Relaxed structures from a DFT study of interstitial P in CdTe (F-43m)

They can include metastable forms and reference structures, such as a clean host or a free molecule. Learned potentials proposed many of the starting structures, and made any amorphous part.

A periodic cell (Cd27PTe27, charge -3), relaxed in r2SCAN+rVV10:
55
Lattice="9.7754 0 -9.7754 0 9.7754 -9.7754 9.7754 9.7754 0" pbc="T T T"
Te 14.716 14.682 -18.229
Te 11.414 11.418 -17.912
Te 17.935 17.934 -17.933
Cd 16.129 13.169 -16.13
Cd 13.241 16.087 -16.088
P 14.648 14.561 -14.673
Te 18.219 14.671 -14.709
Te 14.66 18.217 -14.673
Te 11.382 8.164 -14.632
Te 14.667 11.049 -14.648
Te 8.167 11.39 -14.637
Te 11.095 14.685 -14.615
Cd 16.069 16.078 -13.255
Cd 13.188 13.175 -13.19
Cd 13.023 6.542 -13.016
Cd 6.523 13.038 -13.029
Cd 9.747 9.761 -12.93
Te 8.031 8.017 -11.523
Te 11.457 11.441 -11.466
Te 11.386 4.912 -11.381
Te 14.631 8.168 -11.377
Te 4.917 11.389 -11.384
Te 17.922 11.412 -11.41
Te 8.169 14.618 -11.382
Te 11.395 17.933 -11.398
Te 14.614 14.675 -11.102
Cd 9.784 0.036 -9.773
Cd 9.773 6.649 -9.781
Cd 6.627 9.762 -9.806
Cd 9.775 12.936 -9.77
Cd 6.527 3.26 -9.723
Cd 3.215 6.559 -9.681
Cd 12.93 9.769 -9.749
Te 8.168 4.912 -8.173
Te 4.919 8.169 -8.17
Te 14.636 11.391 -8.171
Te 11.384 14.62 -8.167
Te 8.084 11.44 -8.084
Te 11.505 8.03 -8.045
Cd 0.091 6.555 -6.557
Cd 9.805 9.769 -6.617
Cd 6.545 0.088 -6.546
Cd 3.261 3.265 -6.52
Cd 9.722 3.265 -6.522
Cd 6.534 6.54 -6.535
Cd 3.232 9.705 -6.542
Te 4.889 4.895 -4.887
Te 8.169 8.167 -4.925
Te 11.389 11.392 -4.917
Cd 0.062 3.263 -3.252
Cd 3.237 0.085 -3.233
Cd 9.677 6.563 -3.212
Cd 6.557 9.694 -3.22
Cd 3.257 3.263 -0.05
Cd 6.567 6.561 -0.095

A periodic cell (Cd27PTe27, charge -1), relaxed in r2SCAN+rVV10 with forces of up to 0.19 eV/Å left:
55
Lattice="9.7754 0 -9.7754 0 9.7754 -9.7754 9.7754 9.7754 0" pbc="T T T"
Te 14.792 14.675 -17.973
Te 11.516 11.507 -17.892
Te 17.763 17.972 -17.758
Cd 13.095 16.197 -16.302
Cd 16.091 19.411 -16.085
Te 11.462 14.462 -14.78
Te 17.986 14.673 -14.804
Te 11.424 8.096 -14.741
Te 8.104 11.317 -14.69
Te 14.736 11.283 -14.749
Te 14.513 17.827 -14.504
Cd 10.067 16.358 -13.172
Cd 9.802 9.741 -13.089
Cd 13.103 12.922 -13.103
Cd 16.326 16.198 -13.101
Cd 6.565 13.015 -13.044
P 12.144 17.451 -12.148
Te 8.242 14.637 -11.576
Te 8.15 8.098 -11.466
Te 17.876 11.506 -11.532
Te 14.8 14.454 -11.479
Te 11.447 4.917 -11.45
Te 14.727 8.095 -11.423
Te 11.44 11.329 -11.444
Te 4.924 11.434 -11.39
Te 10.326 17.584 -10.311
Cd 13.212 16.361 -10.104
Cd 9.858 13.101 -9.853
Cd 13.103 3.356 -9.796
Cd 9.806 6.544 -9.804
Cd 13.081 9.741 -9.795
Cd 6.572 9.776 -9.805
Cd 6.713 16.288 -9.85
Cd 6.533 3.186 -9.702
Cd 9.548 0.476 -9.567
Te 11.595 14.641 -8.266
Te 8.181 4.867 -8.18
Te 4.933 8.087 -8.239
Te 8.24 11.404 -8.229
Te 11.463 8.095 -8.142
Te 14.69 11.311 -8.106
Cd 9.87 16.28 -6.727
Cd 3.287 9.701 -6.609
Cd 9.821 9.778 -6.551
Cd 6.568 12.975 -6.565
Cd 13.044 13.011 -6.573
Cd 9.708 3.19 -6.527
Cd 6.544 6.5 -6.542
Te 4.927 4.833 -4.934
Te 8.233 8.089 -4.932
Te 11.407 11.429 -4.909
Cd 0.025 3.352 -3.329
Cd 3.33 6.525 -3.335
Cd 6.59 9.695 -3.294
Cd 3.086 0.15 -3.062

A periodic cell (Cd27PTe27, charge +3), relaxed in r2SCAN+rVV10:
55
Lattice="9.7754 0 -9.7754 0 9.7754 -9.7754 9.7754 9.7754 0" pbc="T T T"
Te 11.468 11.39 -17.921
Te 14.681 14.624 -17.937
Te 17.918 17.871 -17.926
Te 11.411 8.103 -14.653
Te 14.699 11.357 -14.716
Te 17.942 14.623 -14.702
Te 14.667 17.91 -14.652
Te 8.159 11.399 -14.585
Te 11.568 14.807 -14.493
Cd 6.745 6.565 -13.077
Cd 9.827 9.727 -13.027
Cd 13.049 12.754 -13.021
P 13.053 16.32 -13.018
Te 17.908 11.397 -11.478
Te 14.542 14.766 -11.535
Te 11.41 4.864 -11.419
Te 14.653 8.103 -11.421
Te 8.167 8.179 -11.36
Te 4.913 11.411 -11.379
Te 11.369 11.36 -11.353
Te 8.125 14.622 -11.37
Te 11.409 17.907 -11.413
Cd 9.843 6.532 -9.835
Cd 16.263 6.509 -9.794
Cd 13.051 9.727 -9.812
Cd 6.532 9.81 -9.757
Cd 9.764 13.032 -9.757
Cd 9.66 0.111 -9.675
Cd 6.731 3.067 -9.566
Cd 3.213 6.567 -9.566
Te 11.365 8.183 -8.168
Te 8.145 4.994 -8.146
Te 4.921 8.178 -8.13
Te 8.142 11.411 -8.146
Te 14.609 11.391 -8.149
Te 11.378 14.623 -8.129
Cd 9.536 3.035 -6.757
Cd 13.091 6.591 -6.731
Cd 6.639 0.111 -6.616
Cd 3.252 3.288 -6.489
Cd 0.025 6.516 -6.502
Cd 6.45 6.534 -6.459
Cd 3.246 9.722 -6.477
Cd 9.756 9.81 -6.534
Cd 6.525 13.034 -6.529
Te 4.879 4.866 -4.882
Te 8.119 8.178 -4.932
Te 11.377 11.411 -4.924
Cd 3.256 0.178 -3.261
Cd 0.032 3.289 -3.279
Cd 3.259 6.491 -3.26
Cd 6.471 9.729 -3.26
Cd 6.483 3.294 -3.241
Cd 9.544 6.583 -3.201
Cd 3.27 3.292 -0.035

A periodic cell (Cd27PTe27, charge -2, atomic moments summing to 0.6 μB), relaxed in r2SCAN+rVV10:
55
Lattice="9.7754 0 -9.7754 0 9.7754 -9.7754 9.7754 9.7754 0" pbc="T T T"
Te 14.735 14.673 -18.11
Te 11.422 11.415 -17.901
Te 17.937 17.951 -17.926
Cd 16.142 13.075 -16.133
Cd 13.226 16.231 -16.088
Te 14.668 11.057 -14.655
P 14.644 14.663 -14.681
Te 18.12 14.657 -14.729
Te 14.661 18.313 -14.666
Te 11.369 8.125 -14.637
Te 8.19 11.414 -14.633
Te 11.198 14.67 -14.588
Cd 16.079 16.209 -13.259
Cd 13.181 13.077 -13.191
Cd 13.028 6.523 -13.019
Cd 9.747 9.749 -12.951
Cd 6.518 13.034 -13.031
Te 8.048 8.023 -11.506
Te 11.448 11.412 -11.458
Te 11.394 4.89 -11.384
Te 14.64 8.125 -11.36
Te 4.918 11.416 -11.355
Te 17.912 11.409 -11.422
Te 8.161 14.617 -11.384
Te 11.397 17.951 -11.398
Te 14.598 14.658 -11.221
Cd 9.782 0.052 -9.772
Cd 6.517 3.275 -9.765
Cd 13.045 3.281 -9.78
Cd 9.771 6.606 -9.782
Cd 6.604 9.75 -9.804
Cd 12.952 9.759 -9.753
Cd 9.776 12.944 -9.774
Cd 3.203 6.531 -9.731
Te 8.161 4.89 -8.166
Te 4.91 8.126 -8.189
Te 14.633 11.416 -8.197
Te 11.39 14.618 -8.168
Te 11.483 8.041 -8.067
Te 8.095 11.412 -8.099
Cd 6.568 0.145 -6.569
Cd 0.057 6.53 -6.571
Cd 3.22 9.666 -6.556
Cd 9.8 9.76 -6.595
Cd 3.262 3.26 -6.519
Cd 9.759 3.281 -6.508
Cd 6.53 6.526 -6.531
Te 4.889 4.886 -4.888
Te 8.185 8.126 -4.915
Te 11.364 11.414 -4.92
Cd 0.026 3.278 -3.261
Cd 3.212 0.145 -3.206
Cd 9.716 6.538 -3.192
Cd 6.565 9.657 -3.21
Cd 6.585 6.539 -0.045

A periodic cell (Cd27PTe27, atomic moments summing to 0.6 μB), relaxed in r2SCAN+rVV10 with forces of up to 0.10 eV/Å left:
55
Lattice="9.7754 0 -9.7754 0 9.7754 -9.7754 9.7754 9.7754 0" pbc="T T T"
Te 14.768 14.645 -17.973
Te 11.503 11.486 -17.874
Te 17.806 17.963 -17.797
Cd 13.118 16.249 -16.34
Cd 16.165 19.496 -16.151
Te 14.737 11.291 -14.751
Te 11.507 14.509 -14.783
Te 17.979 14.648 -14.782
Te 11.428 8.109 -14.715
Te 8.131 11.355 -14.667
Te 14.61 17.852 -14.588
Cd 9.991 16.226 -13.165
Cd 9.805 9.751 -13.07
Cd 13.109 12.918 -13.098
Cd 16.362 16.235 -13.104
P 12.16 17.409 -12.128
Te 8.163 8.107 -11.453
Te 17.856 11.508 -11.53
Te 14.81 14.485 -11.508
Te 8.205 14.635 -11.519
Te 11.446 4.905 -11.443
Te 14.718 8.109 -11.426
Te 4.902 11.402 -11.411
Te 11.443 11.352 -11.441
Te 10.377 17.62 -10.428
Cd 13.194 16.205 -10.007
Cd 9.813 6.534 -9.804
Cd 6.559 9.77 -9.818
Cd 13.076 9.75 -9.799
Cd 9.842 13.069 -9.838
Cd 6.631 16.288 -9.824
Cd 6.524 3.217 -9.705
Cd 9.487 0.506 -9.526
Te 4.911 8.078 -8.259
Te 8.182 4.878 -8.178
Te 11.458 8.107 -8.155
Te 8.225 11.381 -8.224
Te 11.526 14.644 -8.224
Te 14.673 11.346 -8.123
Cd 6.556 6.527 -6.553
Cd 3.297 9.69 -6.591
Cd 9.825 9.773 -6.554
Cd 6.574 12.97 -6.574
Cd 9.843 16.286 -6.634
Cd 9.719 3.229 -6.513
Cd 13.056 13.031 -6.543
Te 4.931 4.873 -4.936
Te 8.253 8.085 -4.913
Te 11.41 11.418 -4.913
Cd 6.528 3.249 -3.279
Cd 0.041 3.334 -3.315
Cd 3.318 6.521 -3.313
Cd 6.582 9.695 -3.302
Cd 3.171 0.084 -3.189
Cd 3.312 3.32 -0.035

A periodic cell (Cd27PTe27, charge +2, atomic moments summing to 0.5 μB), relaxed in r2SCAN+rVV10 with forces of up to 0.12 eV/Å left:
55
Lattice="9.7754 0 -9.7754 0 9.7754 -9.7754 9.7754 9.7754 0" pbc="T T T"
Te 17.887 17.87 -17.955
Te 11.417 11.383 -17.929
Te 14.647 14.653 -17.937
Cd 9.776 6.537 -16.291
Cd 13.011 9.76 -16.276
Te 17.949 14.547 -14.778
Te 11.393 8.119 -14.672
Te 14.645 11.383 -14.674
Te 11.358 14.63 -14.71
Te 8.144 11.383 -14.642
Te 14.637 17.859 -14.624
Cd 6.821 6.471 -13.115
Cd 12.956 12.993 -13.118
Cd 9.772 3.269 -13.017
Cd 9.8 9.764 -13.047
P 13.932 17.174 -12.144
Te 17.876 11.384 -11.456
Te 14.585 14.699 -11.49
Te 11.399 4.861 -11.418
Te 8.201 8.127 -11.387
Te 14.631 8.112 -11.434
Te 4.897 11.415 -11.396
Te 11.402 11.389 -11.419
Te 8.135 14.658 -11.418
Te 11.442 17.867 -11.432
Cd 13.02 3.269 -9.78
Cd 9.824 6.489 -9.762
Cd 6.466 9.7 -9.827
Cd 13.012 9.736 -9.824
Cd 9.706 12.97 -9.838
Cd 9.666 0.096 -9.692
Cd 6.589 3.212 -9.705
Cd 3.175 6.471 -9.483
Te 8.079 11.347 -8.213
Te 14.613 11.385 -8.189
Te 8.15 4.896 -8.144
Te 4.904 8.127 -8.096
Te 11.412 8.139 -8.147
Te 11.292 14.551 -8.119
Cd 6.61 0.104 -6.626
Cd 9.697 9.732 -6.595
Cd 6.452 12.968 -6.587
Cd 9.743 3.213 -6.548
Cd 3.277 3.273 -6.518
Cd 6.529 6.489 -6.471
Cd 12.989 6.467 -6.545
Te 11.287 11.436 -5.006
Te 4.875 4.864 -4.888
Te 8.145 8.14 -4.883
Cd 3.182 0.297 -3.33
Cd 6.515 3.273 -3.269
Cd 3.234 6.494 -3.279
Cd 9.751 6.471 -3.304
Cd 6.465 9.735 -3.283
Cd 6.468 6.493 -0.047

A periodic cell (Cd27PTe27, charge +3), relaxed in r2SCAN+rVV10 with forces of up to 0.10 eV/Å left:
55
Lattice="9.7754 0 -9.7754 0 9.7754 -9.7754 9.7754 9.7754 0" pbc="T T T"
Te 11.343 11.331 -17.917
Te 14.7 14.6 -17.939
Te 17.872 17.892 -17.911
Cd 12.972 9.719 -16.279
Cd 19.5 16.285 -16.293
Cd 9.611 12.602 -16.177
Cd 13.465 16.381 -16.234
Te 11.227 14.753 -14.87
Te 11.347 8.11 -14.665
Te 14.62 11.38 -14.717
Te 17.893 14.637 -14.677
Te 7.94 11.32 -14.493
Te 14.673 18.055 -14.501
Cd 9.774 9.745 -13.057
Cd 16.314 16.267 -13.076
Cd 16.176 9.843 -12.945
Cd 13.218 12.901 -12.896
Te 11.368 4.84 -11.478
Te 7.955 8.296 -11.453
Te 14.619 8.064 -11.399
Te 11.328 11.432 -11.425
Te 17.938 11.388 -11.398
Te 8.155 14.643 -11.415
Te 14.644 14.747 -11.37
Te 11.367 17.89 -11.416
Te 4.769 11.483 -11.324
Cd 9.687 6.633 -10.231
Cd 13.253 10.005 -10.001
Cd 16.206 12.937 -9.91
Cd 6.544 16.269 -9.785
Cd 9.725 19.477 -9.772
Cd 12.901 3.317 -9.691
Cd 3.174 6.556 -9.719
Cd 6.383 9.891 -9.7
Cd 9.742 13.072 -9.727
Te 8.172 11.359 -8.152
Te 11.293 7.903 -8.07
Te 4.853 8.135 -8.141
Te 14.661 11.45 -8.087
Te 11.362 14.669 -8.134
Te 8.292 5.015 -7.991
P 10.794 5.417 -7.582
Cd 9.694 9.735 -6.462
Cd 16.275 9.738 -6.536
Cd 6.558 12.985 -6.519
Cd 12.951 13.079 -6.498
Cd 6.435 6.644 -6.405
Te 4.862 4.875 -4.917
Te 11.376 11.362 -4.937
Te 8.04 8.227 -4.804
Cd 3.223 6.503 -3.317
Cd 9.74 12.993 -3.334
Cd 3.152 0.106 -3.154
Cd 6.385 3.341 -3.155
Cd 9.654 6.607 -3.239

A periodic cell (Cd27PTe27, charge +2, atomic moments summing to 0.5 μB), relaxed in r2SCAN+rVV10 with forces of up to 0.11 eV/Å left:
55
Lattice="9.7754 0 -9.7754 0 9.7754 -9.7754 9.7754 9.7754 0" pbc="T T T"
Te 11.419 11.345 -17.943
Te 14.679 14.603 -17.916
Te 17.938 17.871 -17.938
Cd 9.866 12.955 -16.263
Cd 13.078 16.224 -16.289
Cd 16.347 19.434 -16.253
Te 11.389 8.113 -14.694
Te 8.142 11.377 -14.676
Te 14.662 11.358 -14.689
Te 11.417 14.634 -14.668
Te 17.923 14.607 -14.683
Te 14.664 17.863 -14.666
Cd 13.048 12.99 -13.078
Cd 16.309 16.241 -13.072
Cd 9.766 9.734 -13.049
Cd 6.55 12.956 -12.958
Cd 9.803 16.237 -13.012
Cd 13.067 19.489 -13.021
Cd 12.898 6.632 -12.895
Te 14.643 14.635 -11.455
Te 11.422 4.792 -11.401
Te 8.127 8.1 -11.435
Te 14.712 8.117 -11.375
Te 4.886 11.342 -11.399
Te 17.968 11.315 -11.437
Te 11.379 11.399 -11.444
Te 8.142 14.635 -11.404
Te 11.415 17.873 -11.415
Cd 16.33 13.008 -9.986
Cd 9.905 6.603 -9.908
Cd 12.888 9.656 -9.906
Cd 6.532 9.739 -9.78
Cd 9.738 12.986 -9.783
Cd 13.038 16.252 -9.804
Cd 9.805 19.489 -9.772
Cd 3.303 12.978 -9.746
Cd 6.531 16.229 -9.738
Te 8.179 4.825 -8.169
Te 4.859 8.116 -8.189
Te 8.137 11.354 -8.157
Te 11.362 14.648 -8.202
Te 11.424 8.1 -8.099
Te 14.699 11.385 -8.11
P 6.137 3.629 -6.888
Cd 6.513 6.659 -6.515
Cd 3.267 9.747 -6.525
Cd 9.736 9.752 -6.527
Cd 6.527 12.986 -6.522
Cd 12.792 12.996 -6.516
Cd 9.76 16.249 -6.515
Te 4.849 4.806 -4.876
Te 11.377 11.299 -4.85
Te 8.178 8.109 -4.845
Cd 6.503 9.771 -3.29
Cd 9.757 13.004 -3.292

A periodic cell (Cd27PTe27, charge +1), relaxed in r2SCAN+rVV10:
55
Lattice="9.7754 0 -9.7754 0 9.7754 -9.7754 9.7754 9.7754 0" pbc="T T T"
Te 14.602 14.585 -17.852
Te 17.506 17.962 -17.929
Te 11.579 11.532 -17.79
Cd 19.43 16.369 -16.405
Te 11.314 8.141 -14.75
Te 14.818 17.833 -14.8
Te 14.62 11.433 -14.672
Te 18 14.57 -14.671
Te 8.142 11.454 -14.644
Te 11.346 14.718 -14.6
Cd 12.876 6.469 -13.105
Cd 16.112 9.713 -13.103
Cd 9.745 9.767 -13.055
Cd 16.357 16.223 -13.066
Cd 12.976 13.055 -13.038
Te 11.95 17.744 -11.701
Te 14.49 8.088 -11.465
Te 14.793 14.508 -11.454
Te 11.333 4.807 -11.407
Te 8.137 8.113 -11.436
Te 4.958 11.421 -11.446
Te 11.346 11.406 -11.435
Te 8.127 14.731 -11.367
Te 17.747 11.187 -11.289
Cd 3.472 6.37 -9.776
Cd 16.033 6.41 -9.836
Cd 9.737 6.496 -9.792
Cd 1.062 9.674 -9.797
Cd 12.924 9.742 -9.814
Cd 6.531 9.76 -9.804
Cd 9.731 13.035 -9.799
Cd 6.463 3.199 -9.618
Te 11.358 8.094 -8.153
Te 8.138 11.379 -8.169
Te 11.324 14.758 -8.236
Te 8.13 4.863 -8.138
Te 4.941 8.109 -8.148
Te 14.428 11.451 -8.146
Cd 6.367 0.286 -6.471
Cd 9.759 3.328 -6.466
Cd 6.525 6.493 -6.472
Cd 12.979 6.509 -6.5
Cd 3.332 9.707 -6.483
Cd 9.735 9.742 -6.544
Cd 6.545 13.001 -6.513
Cd 12.851 13.152 -6.506
Te 4.822 4.878 -4.903
Te 8.116 8.156 -4.865
Te 11.392 11.332 -4.905
Cd 3.543 0.077 -3.494
Cd 6.537 3.364 -3.26
Cd 9.783 12.874 -3.206
Cd 9.755 6.674 -3.135
P 8.603 8.84 -0.674
Cd 3.326 3.285 -0.078

A periodic cell (Cd27PTe27, charge +1), relaxed in r2SCAN+rVV10:
55
Lattice="9.7754 0 -9.7754 0 9.7754 -9.7754 9.7754 9.7754 0" pbc="T T T"
Te 11.416 11.475 -18.018
Te 17.906 17.939 -18.006
Te 14.639 14.719 -17.885
Cd 13.077 16.33 -16.172
Cd 16.274 13.237 -16.143
Te 11.73 7.979 -15.237
Te 8.052 11.484 -14.786
Te 14.673 11.404 -14.686
Te 11.348 14.672 -14.642
Te 17.987 14.842 -14.6
Te 14.717 17.983 -14.593
Cd 9.823 9.585 -14.06
Cd 12.949 6.645 -13.064
Cd 13.004 13.018 -13.138
Cd 9.775 3.336 -13.006
Cd 16.272 9.802 -12.992
Cd 6.606 6.675 -12.917
P 10.413 8.83 -11.774
Te 14.643 14.645 -11.487
Te 11.322 5.039 -11.397
Te 14.585 8.203 -11.403
Te 11.214 11.247 -11.354
Te 17.91 11.449 -11.427
Te 4.837 11.514 -11.409
Te 8.113 14.691 -11.399
Te 11.402 17.958 -11.436
Te 8.083 8.247 -10.962
Cd 13.017 16.3 -9.861
Cd 9.774 0.05 -9.823
Cd 12.994 3.434 -9.823
Cd 16.216 6.559 -9.806
Cd 9.622 13.008 -9.758
Cd 16.246 13.047 -9.815
Cd 13.005 9.792 -9.669
Cd 6.416 10.137 -9.594
Cd 9.783 6.458 -9.485
Te 4.987 8.1 -8.306
Te 11.435 14.556 -8.307
Te 8.041 4.818 -8.073
Te 14.636 11.446 -8.143
Te 11.411 8.171 -7.985
Te 8.133 11.52 -7.927
Cd 3.467 9.92 -6.814
Cd 9.768 16.203 -6.758
Cd 9.813 3.278 -6.565
Cd 16.254 9.764 -6.603
Cd 3.259 3.321 -6.506
Cd 6.475 6.549 -6.473
Cd 9.776 9.806 -6.389
Te 8.099 8.155 -4.852
Te 11.407 11.488 -4.851
Te 4.851 4.92 -4.849
Cd 3.253 0.071 -3.256
Cd 6.5 3.322 -3.244
Cd 9.745 6.56 -3.232

A periodic cell (Cd27PTe27, atomic moments summing to 0.6 μB), relaxed in r2SCAN+rVV10 with forces of up to 0.11 eV/Å left:
55
Lattice="9.7754 0 -9.7754 0 9.7754 -9.7754 9.7754 9.7754 0" pbc="T T T"
Te 11.492 11.348 -17.949
Te 14.758 14.522 -17.942
Te 17.966 17.889 -17.902
Cd 6.567 9.759 -16.273
Cd 9.886 12.995 -16.314
Cd 13.152 16.202 -16.344
Te 11.464 8.128 -14.687
Te 8.213 11.394 -14.685
Te 17.953 14.613 -14.681
Te 11.409 14.706 -14.708
Te 14.705 17.866 -14.688
Te 14.506 11.578 -14.594
Cd 9.827 9.759 -13.053
Cd 13.057 19.504 -13.066
Cd 6.568 6.496 -13.045
Cd 6.558 13.002 -13.047
Cd 12.913 13.198 -12.966
Cd 15.942 10.042 -12.547
Te 11.478 4.778 -11.507
Te 11.363 17.889 -11.47
Te 8.208 8.106 -11.427
Te 4.947 11.317 -11.447
Te 11.405 11.411 -11.412
Te 8.158 14.653 -11.427
Te 14.686 14.68 -11.395
Te 14.6 8.024 -11.281
Te 17.987 11.434 -11.331
Cd 9.877 6.452 -9.882
Cd 6.499 3.271 -9.764
Cd 0.05 9.738 -9.753
Cd 6.571 9.73 -9.765
Cd 13.075 9.858 -9.794
Cd 3.325 12.98 -9.835
Cd 9.751 13.012 -9.78
Cd 12.977 16.282 -9.815
Cd 6.58 16.242 -9.718
Te 8.273 4.783 -8.252
Te 11.613 8.01 -8.322
Te 4.894 8.047 -8.209
Te 11.417 14.612 -8.161
Te 8.258 11.299 -8.149
Te 14.708 11.391 -8.12
Cd 9.974 9.533 -6.663
Cd 6.659 6.406 -6.619
Cd 3.273 3.245 -6.501
Cd 0.055 6.485 -6.51
Cd 3.367 9.761 -6.516
Cd 6.595 12.913 -6.499
P 8.834 7.513 -5.491
Te 7.002 9.107 -5.217
Te 11.408 11.286 -4.961
Te 4.977 4.868 -4.933
Cd 3.316 6.488 -3.322
Cd 9.654 6.566 -3.319
Cd 9.808 12.956 -3.338

A periodic cell (Cd27PTe27, charge +3), relaxed in r2SCAN+rVV10:
55
Lattice="9.7754 0 -9.7754 0 9.7754 -9.7754 9.7754 9.7754 0" pbc="T T T"
Cd 9.77 9.797 -19.497
Cd 16.327 16.325 -19.499
Te 11.445 11.363 -17.906
Te 14.763 14.603 -17.928
Te 17.954 17.916 -17.91
Cd 9.761 6.553 -16.267
Cd 6.547 9.745 -16.283
Cd 9.794 12.958 -16.273
Cd 13.148 16.233 -16.302
Cd 13.03 9.858 -16.179
Cd 16.269 12.984 -16.218
Te 11.445 8.113 -14.674
Te 8.155 11.36 -14.659
Te 11.433 14.634 -14.72
Te 17.967 14.601 -14.708
Te 14.7 17.883 -14.674
Te 14.618 11.461 -14.574
Cd 3.348 9.738 -13.069
Cd 9.803 9.752 -13.083
Cd 16.319 16.231 -13.113
Cd 16.22 9.85 -12.983
Cd 6.582 12.982 -13.039
Cd 9.974 16.206 -12.983
Cd 9.729 3.345 -12.915
Cd 12.957 6.56 -12.914
Cd 12.976 13.087 -12.949
Te 8.175 8.073 -11.477
Te 8.134 14.714 -11.455
Te 14.715 8.106 -11.398
Te 11.416 11.32 -11.385
Te 17.943 11.356 -11.4
Te 4.767 11.528 -11.437
Te 14.741 14.63 -11.398
Te 11.439 17.982 -11.391
Te 11.343 4.94 -11.299
Cd 6.489 9.847 -10.219
Cd 10.087 13.326 -10.044
Cd 13.007 16.187 -9.921
Cd 13.114 9.746 -9.769
Cd 16.295 12.949 -9.763
Cd 12.97 3.35 -9.686
Cd 9.692 6.561 -9.671
Te 11.494 8.071 -8.152
Te 8.146 4.787 -8.127
Te 14.686 11.351 -8.121
Te 11.481 14.704 -8.077
Te 5.103 8.223 -7.981
Te 8.081 11.119 -8.048
P 7.609 8.639 -7.566
Cd 10.257 9.855 -6.458
Cd 13.074 12.964 -6.53
Cd 6.414 6.046 -6.38
Te 8.011 8.206 -5.062
Te 4.735 4.767 -4.7
Te 11.469 11.515 -4.715

A periodic cell (Cd27PTe27, charge +2, atomic moments summing to 0.5 μB), relaxed in r2SCAN+rVV10:
55
Lattice="9.7754 0 -9.7754 0 9.7754 -9.7754 9.7754 9.7754 0" pbc="T T T"
Te 11.371 11.393 -17.871
Te 14.7 14.676 -17.892
Te 17.923 17.902 -17.905
Cd 13.022 9.768 -16.063
Te 8.137 11.37 -14.678
Te 17.921 14.643 -14.672
Te 14.688 17.915 -14.669
Te 11.361 8.083 -14.638
Te 14.693 11.426 -14.628
Te 11.429 14.687 -14.645
Cd 16.288 16.269 -13.063
Cd 13.054 6.545 -12.999
Cd 9.814 9.805 -13.025
Cd 16.293 9.792 -12.985
Cd 13.03 13.049 -13.016
Te 8.182 8.1 -11.473
Te 11.363 4.896 -11.449
Te 14.67 8.145 -11.393
Te 4.919 11.413 -11.429
Te 11.418 11.403 -11.407
Te 17.922 11.426 -11.392
Te 8.175 14.69 -11.378
Te 14.675 14.663 -11.413
Te 11.405 17.948 -11.404
Cd 16.294 6.543 -9.774
Cd 9.811 6.56 -9.774
Cd 19.474 9.75 -9.796
Cd 6.776 9.803 -9.818
Cd 13.029 9.777 -9.781
Cd 9.813 13.046 -9.791
Cd 16.253 13.021 -9.779
Cd 12.992 16.242 -9.833
Cd 12.986 3.468 -9.738
P 3.695 10.235 -9.378
Te 8.125 4.906 -8.202
Te 4.889 8.163 -8.183
Te 14.657 11.387 -8.159
Te 11.412 14.665 -8.15
Te 11.421 8.141 -8.142
Te 8.202 11.436 -8.118
Cd 16.27 9.771 -6.554
Cd 13.037 13.021 -6.563
Cd 13.047 6.543 -6.514
Cd 9.835 9.79 -6.517
Cd 6.526 13.03 -6.512
Cd 9.76 16.262 -6.531
Cd 9.648 3.425 -6.387
Cd 6.662 6.467 -6.393
Te 4.848 4.908 -4.925
Te 8.173 8.211 -4.866
Te 11.427 11.431 -4.891
Cd 6.672 3.442 -3.402
Cd 9.784 6.55 -3.256
Cd 13.016 9.75 -3.338
Cd 9.757 13.02 -3.281

A periodic cell (Cd27PTe27, charge +1), relaxed in r2SCAN+rVV10:
55
Lattice="9.7754 0 -9.7754 0 9.7754 -9.7754 9.7754 9.7754 0" pbc="T T T"
Te 11.407 11.374 -17.91
Te 14.655 14.619 -17.937
Te 17.887 17.87 -17.934
Cd 13.007 9.747 -16.27
Cd 9.764 13.001 -16.289
Cd 19.528 16.275 -16.285
Te 11.381 8.098 -14.669
Te 8.138 11.371 -14.652
Te 14.66 11.351 -14.675
Te 11.38 14.627 -14.679
Te 17.92 14.586 -14.689
Te 14.647 17.842 -14.721
Cd 12.952 12.929 -13.108
Cd 6.704 6.516 -13.026
Cd 9.777 9.748 -13.046
P 13.739 16.941 -12.326
Te 14.582 14.572 -11.468
Te 11.399 4.846 -11.407
Te 8.2 8.131 -11.358
Te 14.637 8.103 -11.423
Te 4.892 11.394 -11.392
Te 11.376 11.355 -11.4
Te 17.889 11.377 -11.409
Te 8.112 14.623 -11.407
Te 11.334 17.851 -11.409
Cd 9.818 6.485 -9.751
Cd 6.474 9.716 -9.796
Cd 13.027 9.746 -9.798
Cd 3.241 13.014 -9.774
Cd 9.732 12.992 -9.799
Cd 9.713 0.037 -9.705
Cd 6.565 3.252 -9.719
Cd 3.23 6.515 -9.575
Te 8.107 11.356 -8.172
Te 14.642 11.382 -8.171
Te 8.156 4.883 -8.127
Te 4.907 8.122 -8.082
Te 11.408 8.136 -8.142
Te 11.344 14.592 -8.132
Cd 6.565 0.041 -6.568
Cd 12.987 6.443 -6.57
Cd 6.524 6.479 -6.469
Cd 9.734 9.746 -6.549
Cd 6.488 12.991 -6.539
Cd 13.031 13.017 -6.519
Te 4.866 4.845 -4.888
Te 8.136 8.132 -4.881
Te 11.353 11.385 -4.93
Cd 3.237 0.134 -3.27
Cd 6.503 3.241 -3.27
Cd 9.713 6.449 -3.295
Cd 3.238 6.486 -3.268
Cd 6.492 9.742 -3.252
Cd 9.774 13.009 -3.238
Cd 6.478 6.489 -0.025
